zinc-blende GaAs (space group F-43m), (110) surface, 22.4 Å film
functional: HSE06@PBE
computed minimum direct band gap: 1.119 eV
measured: bulk GaAs (zincblende, F-43m): band gap = 1.42 eV (298 K)

B1 ZnO, (001) surface, slab thickness = 6.4 Å
functional: PW91
computed minimum direct band gap: 2.311 eV
measured: bulk ZnO (P63mc): band gap = 3.35 eV (300 K)

antifluorite Li2S (space group Fm-3m), (111) surface, 9.9 Å film
functional: revPBE+D3(BJ)
computed minimum direct band gap: 3.768 eV

InGa2N3 (space group Cm), (010) surface, 15.0 Å film
functional: PBE+D3(BJ)
computed minimum direct band gap: 0.778 eV

PbS, (001) film, about 12 Å thick
functional: LDA
computed minimum direct band gap: 1.103 eV

SnZnTeSe (space group #160)
functional: LDA
computed minimum direct band gap: 0.344 eV

Sr2MoRuO6 (space group I4/m)
functional: PBE
computed minimum direct band gap: 0.374 eV

diamond cubic Si, (001) surface, d_slab = 12.2 Å, hydrogen termination
functional: HSE06
computed minimum direct band gap: 1.756 eV
measured: bulk Si (Fd-3m): smallest direct gap = 3.5 eV (approximate value)

hexagonal CdTe
functional: PBE0@PBE
computed minimum direct band gap: 2.025 eV
measured: CdTe (P63mc): band gap = 1.47 eV (film, UV-Vis absorption)

Ge2BiSb3Te8 (space group Pm), sheet, 1 layer
functional: rev-vdW-DF2
computed minimum direct band gap: 0.565 eV

gamma-InSe (space group R3m)
functional: r²SCAN+D4
computed minimum direct band gap: 0.709 eV
measured: smallest direct gap = 1.35 eV (rhombohedral)

Sn3Se2S4 (space group P-1), sheet, 2 layers
functional: HSE06@PBE
computed minimum direct band gap: 2.099 eV

InGaP2 (space group #31), (100) surface, slab thickness = 8.0 Å
functional: PBE+D3(BJ)
computed minimum direct band gap: 1.423 eV
measured: bulk Ga0.5In0.5P (alloy, F-43m): band gap = 1.85 eV (direct)

YScN2 (space group #123), (110) surface, slab thickness = 7.1 Å
functional: LDA
remark: doubtful: the gap is so narrow that the bands may be crossed or inverted
computed minimum direct band gap: 0.083 eV

α-cristobalite SiO2 (space group #92), (100) surface, slab thickness = 7.5 Å
functional: HSE06
computed minimum direct band gap: 7.433 eV
measured: bulk SiO2 (P42/mnm): optical gap = 8.75 eV (single crystal, 290 K, optical absorption threshold)

MgSiN2 (space group #166), (11-20) surface, slab thickness = 5.7 Å
functional: r²SCAN+rVV10
computed minimum direct band gap: 2.679 eV
measured: MgSiN2 (Pna21): smallest direct gap = 6.35 eV (film, optical transmittance)